Calculations on SiSn (Pmma, no. 51) (-0.75% (001) biaxial strain) with r²SCAN yield a computed band gap of 0.00 eV.

With GLLB-SC, we obtain for phosphorus triiodide (R-3, no. 148) (at 8 gigapascals) a computed band gap of 2.00 eV.

With GW (G0W0@LDA), we obtain for hafnium oxide (P42/nmc, no. 137) (at 2 gigapascals) a computed band gap of 6.37 eV. Experiment gives HfO2 (P21/c) at ambient pressure a band gap of 5.9 eV.

With r²SCAN, we obtain for CdPbS2 (P3m1, no. 156) (at 1 gigapascals) a computed band gap of 1.40 eV.

Calculations on AlInScN3 (P3m1, no. 156) with PBE yield a computed band gap of 1.72 eV.

Calculations on MoZrO5 (Pm, no. 6) (biaxially strained by +2% in the (010) plane, cell otherwise fixed) with PBE0@PBE yield a computed band gap of 3.24 eV.

With PBEsol, we obtain for Sn5STe4 (I4/mmm) a computed band gap of 0.00 eV.

With HSE06@PBE, we obtain for Al2TeSe (R3m, no. 160) a computed band gap of 1.54 eV.

Calculations on zinc blende SiGe (F-43m, no. 216) with PBE0@PBE yield a computed band gap of 1.69 eV. Experiment gives Si0.5Ge0.5 (alloy, amorphous) an optical gap of 1.43 eV (film, hydrogenated a-Si,Ge:H, about 50 at.% Ge, magnetron sputtered, Tauc plot).

Calculations on AlB5Sb6 (P-62m) with r2SCAN+rVV10 yield a computed band gap of 0.00 eV.

With HSE06, we obtain for Ga2S2Se (P-3m1, no. 164) a computed band gap of 0.00 eV.

Calculations on alpha-quartz SiO2 (P3221) (at 16 GPa) with PBE yield a computed band gap of 6.61 eV. Experimentally, SiO2 (quartz, P3121) at ambient pressure has a band gap of 9.0 eV (approximate).

Calculations on AgNaO (I4/mmm, no. 139) with HSE06@PBE yield a computed band gap of 2.38 eV.

Calculations on MgCoF4 (Cmmm) with revTPSS yield a computed band gap of 1.35 eV.

Calculations on B1 lithium chloride with PBE0@PBE yield a computed band gap of 8.34 eV. Measurements on it find a band gap of 9.4 eV (rock salt, mostly low-temperature values).

Calculations on NiCoSi2 (P4/mmm) with BLYP yield a computed band gap of 0.00 eV.

Calculations on ZnMgO2 (C2, no. 5) with HSE06@PBE yield a computed band gap of 3.69 eV. In the lab, ZnMgO2 (alloy, P63mc) shows a band gap of 4.5 eV (film).

With HSE06@PBE, we obtain for Mo2S3Te (P3m1, no. 156) (ordered, space group P3m1, 14% unlike pairs) a computed band gap of 0.89 eV.

Calculations on PtCo2RuSi4 (R-3m, no. 166) with WC yield a computed band gap of 0.00 eV.

With GW (G0W0@PBE), we obtain for NaSi2N3 (Cmc21) (-0.8% uniaxial strain along [010]) a computed band gap of 6.10 eV.

Calculations on cubic tungsten trioxide with PBEsol yield a computed band gap of 0.54 eV. In experiments on WO3 (phase not stated), the band gap is 2.8 eV (orthorhombic).

Calculations on Sn4Ni3Pd (Pm, no. 6) (+3% (100) biaxial strain) with SCAN yield a computed band gap of 0.00 eV.

Calculations on zinc blende aluminum phosphide with HSE06@PBE yield a computed band gap of 2.31 eV. When AlP (F-43m) is measured, the band gap is 2.45 eV (300 K).

With PBEsol, we obtain for V2Nb3N5 (R-3m, no. 166) (at 2 gigapascals) a computed band gap of 0.00 eV.